1. Mg2ZnS3 (Cc): PBEsol lowest optical phonon at the zone centre (negative if imaginary) 72.64 cm⁻¹, mean electronic relative permittivity 4.704, long-wavelength refractive index (mean over directions) 2.169
2. CuNi4AlP (P4/mmm), on the lattice of PdNi4AlP: PBEsol resistivity from phonons at 300 K (in the basal plane) 11.52 μΩ cm, resistivity from phonons at 300 K (along c) 6.635 μΩ cm, electron-phonon coupling constant λ 0.191, electrons' mean free path at 300 K 14.07 nm
3. tetragonal W2S (#129): r²SCAN+rVV10 density of states within about 0.2 eV of the Fermi level 0.532 states/eV per atom
4. orthorhombic TiZrN (#65): vdW-DF density of states within about 0.4 eV of the Fermi level 0.599 states/eV per atom, energy of mixing from Zr2N and Ti2N in the Pnnm structure 23.32 meV/atom
5. IrCu8 (I4/mmm), -0.75% uniaxial strain along [110]: r2SCAN lowest optical phonon at the zone centre (negative if imaginary) 123.6 cm⁻¹
6. rhombohedral AlAuS2 (#166): PBEsol lowest optical phonon at the zone centre (negative if imaginary) 88.25 cm⁻¹, mean electronic relative permittivity 8.133, long-wavelength refractive index (mean over directions) 2.852, birefringence (extraordinary less ordinary index) 0.366
7. tetragonal Au4K6BrCl (#139): BEEF-vdW formation energy -0.94 eV per atom
8. CuPt-ordered Ga2PAs (R3m), +0.5% biaxial strain in the (0001) plane: MACE-MPA-0 (machine-learned potential) energy relative to the unstrained cell 0.543 meV/atom, mean in-plane stress, positive in tension 0.778 GPa
9. tetragonal BeCaSi2As4 (#82): PBEsol+D3 hole mass (harmonic mean over directions) 0.773 m_e
10. orthorhombic Ru2W2CN (#44): PBEsol volume 11.8 Å³ per atom
11. trigonal ReTiSeTe3 (#156): r²SCAN+rVV10+SOC calculated band gap 0.00 eV
12. rhombohedral Al3GaSbAs3 (#160), -1.2% uniaxial strain along [1-100]: PBEsol calculated smallest direct gap 0.545 eV
13. tetragonal CuAlTi2 (#123), on the lattice of Ti2AlAg: r2SCAN mean distance to the nearest neighbour 2.785 Å, mean distance from the Cu site to its 12 nearest neighbours 2.852 Å
14. tetragonal Al2CuAuSe4 (#82), +2.25% shear strain between [100] and [001]: PBEsol lowest optical phonon at the zone centre (negative if imaginary) 19.70 cm⁻¹
15. indium orthovanadate-V: r2SCAN energy relative to the Cmcm structure 56.73 meV/atom
16. SbNTe (P21/c), +3% biaxial strain in the (001) plane: HSE06+D3(BJ) (remark: doubtful: the result may have an error that comes from the set-up or the analysis) lowest optical phonon at the zone centre (negative if imaginary) -29.59 cm⁻¹
17. rhombohedral FeLiF6 (#148), on the lattice of LiOsF6: rVV10+U largest spin moment on one atom 2.650 μB
18. rhombohedral Ga3Sc5N8 (#166): r2SCAN formation energy -1.41 eV per atom
19. rhombohedral NbHfGe2 (#166): PET-MAD-S 1.6 (machine-learned potential) lowest optical phonon at the zone centre (negative if imaginary) 128.0 cm⁻¹
20. tetragonal WSrS4 (#88): MACE-MPA-0 (machine-learned potential) lowest optical phonon at the zone centre (negative if imaginary) 53.34 cm⁻¹
21. tetragonal AuMoZr2 (#123): PBEsol (remark: doubtful: differences from other cells or methods may come from unequal k-meshes, smearings or other settings) lowest optical phonon at the zone centre (negative if imaginary) 104.4 cm⁻¹
22. BeZnTe2 (P-4m2), -0.8% uniaxial strain along [110]: PBEsol lowest optical phonon at the zone centre (negative if imaginary) 72.82 cm⁻¹, mean electronic relative permittivity 8.239, mean lattice thermal conductivity at 300 K 21.05 W/(m K), lattice thermal conductivity across the c axis at 300 K 22.10 W/(m K), lattice thermal conductivity along the c axis at 300 K 18.97 W/(m K), mean lattice thermal conductivity at 300 K with a single isotope of each element 22.89 W/(m K)
23. orthorhombic Al3In2As2Sb3 (#44), on the lattice of In2Ga3As2Sb3: r2SCAN lowest optical phonon at the zone centre (negative if imaginary) 40.58 cm⁻¹
24. Y2VAsO8 (I-4m2): r2SCAN calculated band gap 3.80 eV
25. Sr2Lu2Cu2Se3S3 (Cm), +3% uniaxial strain along [010]: LDA calculated smallest direct gap 1.330 eV
26. Zr5TiSn2 (I4/mmm): PBEsol formation energy -0.39 eV per atom
27. monoclinic TiSnO3 (#11), -1.2% biaxial strain in the (010) plane: TASK calculated band gap 2.53 eV [observed: unstrained TiSnO3 (R-3): band gap = 1.82 eV (powder, diffuse reflectance)]
28. trigonal AlCu2ScO4 (#164): v2-sregTM (remark: doubtful) hole mass (harmonic mean over directions) 2.294 m_e
29. tetragonal AgZr2Sc2 (#139): PBEsol formation energy -0.12 eV per atom
30. tetragonal AlHfC2 (#123), +2.4% uniaxial strain along [001], other dimensions held: vdW-DF-cx density of states within about 0.2 eV of the Fermi level 0.610 states/eV per atom, mean Fermi velocity 4.316 10⁵ m/s, energy relative to the unstrained cell 6.563 meV/atom, uniaxial stress, positive in tension 7.871 GPa
31. hexagonal boron monoselenide (BSe) (#186): optPBE-vdW density of states within about 0.2 eV of the Fermi level 0.380 states/eV per atom, mean Fermi velocity 6.126 10⁵ m/s, energy relative to the R-3m structure 910.2 meV/atom
32. tetragonal GaCu3Mg4 (#123): HSE06 calculated band gap 0.00 eV